First-principles data

* Ba1 Co1 Rh1 Sn2 in P4/nmm: SevenNet-l3i5 (machine-learned potential) B_0 80 GPa
* rhombohedral BiFeO3 in R3c, -1% biaxial strain in the (11-20) plane: SevenNet-l3i5 (machine-learned potential) volume per atom 12.8 Å3/atom; vs observed: unstrained BiFeO3 (R3c): volume 12.46 Å³/atom (298 K, diffraction)
* Fe1 Ir1 Zr2 in P4/mmm: GGA-PBEsol lowest Γ-point phonon frequency excluding acoustic modes (imaginary reported as negative) 125.0 cm^-1
* Li3VO4 in P2/c, -3% uniaxial strain along [010]: mBEEF theoretical E_g 2.62 eV; vs observed: unstrained Li3VO4 (Pmn21): optical gap 3.87 eV (single crystal, UV-visible transmission edge)
* Mo1 Pd8 in I4/mmm, -1.5% biaxial strain in the (001) plane: r²SCAN a-axis length 8.139 Å, c-axis lattice parameter 3.997 Å, crystallographic density D_x 11.88 g cm⁻³, ⟨d_NN⟩ 2.660 Å, shortest Mo–neighbor distance in the first coordination shell 2.666 Å, longest Mo–X distance (X = first-shell neighbor) 2.741 Å
* Co4 Nb1 Ti5 in P4/mmm, at 3 GPa: GGA-PBEsol density of electronic states g(E) within roughly 0.2 eV on either side of the Fermi level 1.086 states/eV per atom, spin polarisation in the vicinity of the Fermi level 3.27 %, largest local spin magnetic moment μ_spin 0.174 Bohr magnetons
* Ba5Si in P4/mmm: optPBE-vdW theoretical E_g 0.00 eV
* As1 Se4 Tl3 Zn1 in P1, +1% biaxial strain in the (001) plane, other dimensions held: HSE theoretical E_g (direct) 0.776 eV, strain energy E_s 1.082 meV/atom, average in-plane stress (σ_xx + σ_yy)/2 (tensile > 0) 0.622 GPa
* Ba2 Ni1 O6 Re1 in Fm3̄m: GGA-PBEsol density of electronic states g(E) within roughly 0.2 eV on either side of the Fermi level 0.679 states/eV per atom, spin polarisation in the vicinity of the Fermi level 15.19 %, largest local spin magnetic moment μ_spin 1.370 Bohr magnetons; vs observed: Ba2 Ni1 O6 Re1 (six-layer hexagonal, P3m1): ordered moment 1.6 μB (for Ni, along c, neutron powder diffraction)
* Ag1 Cr1 P2 S6 in P2/c: LAK (remark: not the ground state) net spin moment 0.30 μB/atom
* Bi1 Lu1 O4 in P2₁/c: HSE shortest Bi–neighbor distance in the first coordination shell 2.035 Å, longest Bi–X distance (X = first-shell neighbor) 2.124 Å
* Ba1 N2 Zr1 in R3̄m, -1.6% biaxial strain in the (10-10) plane: GGA-PBEsol volume per atom 15.2 Å3/atom